{"formula": "K2HgSnSe4", "sg": "#121", "measured": "volume 28.27 Å³/atom (diffraction)", "xc": "LDA", "cell volume per atom [Å^3/atom]": 26}
{"formula": "RuRhCo6", "sg": "Pmm2", "xc": "PBEsol+DMFT", "largest local d moment surviving at long times in the paramagnet [Bohr magnetons]": 0.783, "highest instantaneous on-site magnetic moment of the d electrons [Bohr magnetons]": 1.633, "quasiparticle mass enhancement factor m*/m_b": 2.003}
{"formula": "TaMoNiAl", "sg": "#216", "case": "+1.5% strain along the [001] axis, no transverse cell relaxation", "xc": "HSE06", "calculated bandgap energy [eV]": 0.0}
{"formula": "IrGeTe4", "sg": "P2/m", "xc": "rVV10", "enthalpy of formation [eV/atom]": -0.1}
{"formula": "ordered Hf0.5Zr0.5Ga", "sg": "#5", "case": "-3% (100) biaxial strain", "xc": "SevenNet-0 (machine-learned potential)", "cell volume per atom [Å^3/atom]": 19}
{"formula": "ordered Mg0.5Zn0.5PbTe2", "sg": "#156", "xc": "PBEsol", "enthalpy of formation [eV/atom]": -0.3}
{"formula": "ordered MgIn1.5Ga0.5O4", "sg": "#166", "xc": "r2SCAN", "cell volume per atom [Å^3/atom]": 12}
{"formula": "sodium lanthanum titanate", "sg": "#123", "xc": "AM05", "remark": "doubtful", "hole effective mass (harmonic mean over directions) [m_0]": 1.221}
{"formula": "Sr3Mg3In2Ga", "sg": "#189", "xc": "HSE06", "polycrystalline shear modulus in the Voigt-Reuss-Hill approximation [GPa]": 17.93, "VRH-averaged elastic modulus E [GPa]": 45.38, "C11 [GPa]": 49.37, "C12 [GPa]": 20.61, "C13 [GPa]": 27.60, "C33 [GPa]": 40.24}
{"formula": "HgMg5Se4Te2", "sg": "#156", "xc": "LDA", "calculated E_g^dir [eV]": 0.505}
{"formula": "Ba2TeSe2", "sg": "#139", "xc": "r2SCAN", "strong-absorption edge at α = 10 × 10⁴ cm⁻¹ [eV]": 2.328, "reflectance at 589 nm [%]": 29.54, "real refractive index (589 nm)": 3.374, "imaginary part of the refractive index at 589 nm": 0.149, "real refractive index (193 nm)": 1.820, "imaginary part of the refractive index at 193 nm": 1.582}
{"formula": "Ca3GeO", "sg": "Imma", "case": "-1% uniaxial strain along [100]", "measured": "unstrained Ca3GeO (Pm-3m): volume 21.14 Å³/atom (diffraction)", "xc": "PET-OMat-S+D3(BJ) (machine-learned potential)", "cell volume per atom [Å^3/atom]": 20}
{"formula": "Ba5As2OTe", "sg": "#123", "case": "fixed Ba5Sb2OTe cell", "xc": "r2SCAN", "calculated bandgap energy [eV]": 0.9}
{"formula": "Zr2MoGe6", "sg": "#21", "xc": "LDA", "enthalpy of formation [eV/atom]": -0.5}
{"formula": "InPTe", "sg": "#12", "xc": "rev-vdW-DF2", "remark": "doubtful: differences from other cells or methods may come from unequal k-meshes, smearings or other settings", "lowest q = 0 optical phonon frequency ν_opt (minus sign if imaginary) [cm⁻¹]": -52.14}
{"formula": "lithium niobate-type magnesium titanate", "case": "-2% (0001) biaxial strain", "measured": "unstrained MgTiO3 (R-3): band gap 3.7 eV (298 K)", "xc": "r2SCAN", "calculated E_g^dir [eV]": 4.109}
{"formula": "Pt3ZrO", "sg": "Pm-3m", "xc": "vdW-DF2", "bulk modulus [GPa]": 144}
{"formula": "FeO4", "sg": "C2/c", "case": "at 1.5 GPa", "xc": "HSE06+D3", "median optical excitation energy [eV]": 4.452}
{"formula": "Ba2Au3Pb4As", "sg": "#115", "xc": "HSE06", "remark": "doubtful", "near-Fermi-level density of states (DOS, window half-width ≈ 0.2 eV) [states/eV per atom]": 0.411}
{"formula": "C6H16CoN10O8", "sg": "#2", "xc": "HSE06+D3", "distance from O to its farthest first-shell neighbor [Å]": 1.263}
{"formula": "Cr3C2", "sg": "Cmcm", "case": "+2.4% uniaxial strain along [010], other dimensions held", "measured": "unstrained Cr3C2 (Pnma): band gap 0 eV (metallic, no gap)", "xc": "HSE06", "calculated bandgap energy [eV]": 0.0}
{"formula": "Pb5Sn2Te7", "sg": "#71", "xc": "PBEsol", "remark": "doubtful", "electron band mass [m_0]": 0.11}
{"formula": "EuPt5", "sg": "#191", "xc": "v2-sregTM", "spin polarisation in the vicinity of the Fermi level [%]": 62.30, "largest local spin magnetic moment μ_spin [Bohr magnetons]": 6.337}
{"formula": "Mn2FeAl3", "sg": "#123", "xc": "PBEsol", "enthalpy of formation [eV/atom]": -0.3}
{"formula": "MnFe3N4", "sg": "#42", "xc": "M11-L", "near-Fermi-level density of states (DOS, window half-width ≈ 0.4 eV) [states/eV per atom]": 0.493}
{"formula": "CdTe", "sg": "Pnma", "case": "on the lattice of HgTe", "measured": "unstrained CdTe (β, F-43m): band gap 1.44 eV (300 K)", "xc": "HSE06+D3(BJ)", "calculated E_g^dir [eV]": 1.762}
{"formula": "SnAu", "sg": "#221", "xc": "RPA@r2SCAN", "remark": "doubtful: it includes the strain energy of another functional's geometry", "E − E(P63/mmc) [meV per atom]": 130.0}
{"formula": "AgCuS", "sg": "Ima2", "xc": "PBEsol+D3(BJ)", "remark": "doubtful: it includes the strain energy of another functional's geometry", "enthalpy of formation [eV/atom]": 0.0}
{"formula": "PbZnSSe", "sg": "#186", "xc": "HSE06", "remark": "doubtful: two programs disagree under PBEsol", "calculated bandgap energy [eV]": 1.6}
{"formula": "Pt8Zr", "sg": "I4/mmm", "xc": "r2SCAN", "bulk modulus [GPa]": 254}
{"formula": "YMnCoGe2", "sg": "#119", "xc": "MGGAC", "near-Fermi-level density of states (DOS, window half-width ≈ 0.2 eV) [states/eV per atom]": 0.664, "spin polarisation in the vicinity of the Fermi level [%]": -8.82, "largest local spin magnetic moment μ_spin [Bohr magnetons]": 3.397}
{"formula": "ordered CdSi0.5Ge0.5P1.5Sb0.5", "sg": "#1", "xc": "SCAN", "calculated E_g^dir [eV]": 0.943}